First-principles data

Within hybrid DFT (HSE06), GaRhRuGe2 (Pcca) is found to have a theoretical E_gap of 0.30 eV. ZnMg2N2 (P2_1/m) was studied in r2SCANh, where its theoretical E_gap equals 2.04 eV. Within DFT (PBE), YSrCsCl6 (P312) is found to have a theoretical E_gap of 5.40 eV. ZnRuGe (Fdd2) was studied in hybrid DFT (HSE06), where its theoretical E_gap equals 0.54 eV. Within DFT (PBE), UBe2Ge2 (I4/mmm) is found to have a theoretical E_gap of 0.00 eV. Zr3N3ICl3 (P-1) was studied in r2SCAN+rVV10, where its theoretical E_gap equals 1.13 eV. VBO4 (I4_1/amd) was studied in DFT (PBE), where its theoretical E_gap equals 1.06 eV. Within hybrid DFT (HSE06), CoRb2O3 (Cmcm) is found to have a theoretical E_gap of 3.10 eV. Within DFT (r2SCAN), BeYKF6 (P2_1/m) is found to have a theoretical E_gap of 8.40 eV. Ti3ScLiO8 (R3m) was studied in hybrid DFT (HSE06), where its theoretical E_gap equals 3.83 eV. Within hybrid DFT (HSE06), CaBaAs (I4/mmm) is found to have a theoretical E_gap of 0.00 eV. When SrIBr (Pnma) is measured, the optical gap is 5.7 eV (78 K). SrIBr (Pnma) was studied in optB86b-vdW, where its theoretical E_gap equals 3.55 eV. ordered NaTa0.5Nb0.5O3 (R3) was studied in hybrid DFT (HSE06), where its theoretical E_gap equals 4.27 eV. Within hybrid DFT (HSE06), HgC4F6 (P-1) is found to have a theoretical E_gap of 5.02 eV. Within DFT (r2SCAN), Mn2CaF6 (C2/m) is found to have a theoretical E_gap of 3.98 eV. Within hybrid DFT (HSE06), BiTlMg (Cmcm) is found to have a theoretical E_gap of 0.00 eV. C10H10O4S2 (P-1) was studied in r2SCAN+D4, where its theoretical E_gap equals 1.74 eV. Within r2SCAN+rVV10, NbAuTl2O4 (Cm) is found to have a theoretical E_gap of 2.12 eV. EuTa2O6 (P4/mmm) was studied in DFT (PBE), where its theoretical E_gap equals 0.00 eV. Within hybrid DFT (HSE06), Ca2NF (I41/amd) is found to have a theoretical E_gap of 2.82 eV. Cu8Na2Se5 (P3m1) was studied in hybrid DFT (HSE06), where its theoretical E_gap equals 0.00 eV. Within DFT (r2SCAN), MnTaO2N (Cc) is found to have a theoretical E_gap of 1.63 eV. Within DFT (r2SCAN), Ni5TiKAs2 (P4/mmm) is found to have a theoretical E_gap of 0.00 eV. Within hybrid DFT (HSE06), BeRb2F4 (Fddd) is found to have a theoretical E_gap of 8.45 eV.